DFT results

Q: What does LDA give for a sheet of Bi2PCl2I (Pmn21) (1 layer)?
A: The calculated bandgap energy is 1.07 eV.

Task: estimate the HSE06@PBE result for ordered Sn0.5Si0.5C (R3m, no. 160).
Answer: calculated bandgap energy 1.72 eV

Q: What does PBE give for the (11-20) face of RhCo (P-6m2, no. 187) (film thickness 6.5 Å)?
A: The calculated bandgap energy is 0.00 eV.

Q: What does PBE give for the (110) surface of Si2CGe (Pmc21) (15.1 Å film)?
A: The calculated bandgap energy is 0.65 eV.

Q: What does GLLB-SC give for β-Si3N4 (P63/m)?
A: The calculated bandgap energy is 7.25 eV.
In the lab, Si3N4 (amorphous) shows a band gap of 5.0 eV (stoichiometric).

Q: What does HSE06 give for a two-dimensional crystal of ordered GaTe0.5Se0.5 (R3m, no. 160) (2-layer slab)?
A: The calculated bandgap energy is 1.70 eV.
Experimentally, GaTe0.5Se0.5 (alloy, monoclinic, C2/m) has a band gap of 1.8 eV (nanostructure, photoluminescence).

Task: estimate the HSE03 result for a two-dimensional crystal of Sb2Se3 (Pnma, no. 62) (1L).
Answer: calculated bandgap energy 1.17 eV
Experimentally, bulk Sb2Se3 (orthorhombic, Pnma) has a band gap of 1.2 eV (0 K, approximate).

Task: estimate the HSE06 result for the (0 0 1) face of alpha-cristobalite SiO2 (P4_12_12, no. 92) (film thickness 10.7 Å).
Answer: calculated bandgap energy 5.38 eV
As measured, bulk SiO2 (phase not stated) has a band gap of 9.0 eV (300 K).

Task: estimate the MS2 result for the (1 0 0) face of Rb5Sr2Bi3 (I4/mmm, no. 139) (film thickness 8.8 Å).
Answer: calculated bandgap energy 0.00 eV

Q: What does PBE give for a (100)-oriented film of Fe2Ni3 (film thickness ~7 Å, {211}-oriented with respect to the parent cubic axes, Pt in place of the outermost Fe)?
A: The calculated bandgap energy is 0.00 eV.

Task: estimate the HSE06@PBE result for the (1 1 0) face of antifluorite Na2Te (film thickness 7.8 Å).
Answer: calculated bandgap energy 2.57 eV

Task: estimate the r2SCAN result for the (0 1 0) face of TiCoSi4 (Amm2, no. 38) (film thickness 6.9 Å).
Answer: calculated bandgap energy 0.00 eV

Q: What does HSE06@PBE give for the (11-20) surface of CdZnSe2 (P3m1) (8.3 Å film)?
A: The calculated bandgap energy is 2.66 eV.
Measurements on bulk CdZnSe2 (alloy, F-43m) find a band gap of 2.1 eV (experimental value quoted from Adachi's 2009 compilation).

Task: estimate the HSE06@PBE result for the (0 1 0) face of Ag2S (Cmcm, no. 63) (film thickness 10.4 Å).
Answer: calculated bandgap energy 2.51 eV
Experimentally, bulk Ag2S (P21/c) has a band gap of 1.0 eV (diffuse reflectance spectroscopy).

Q: What does PBE0@PBE give for GaBP2 (R3m)?
A: The calculated bandgap energy is 1.88 eV.

Q: What does r2SCAN give for a (110) film of HfRu (about 11 Å thick)?
A: The calculated bandgap energy is 0.00 eV.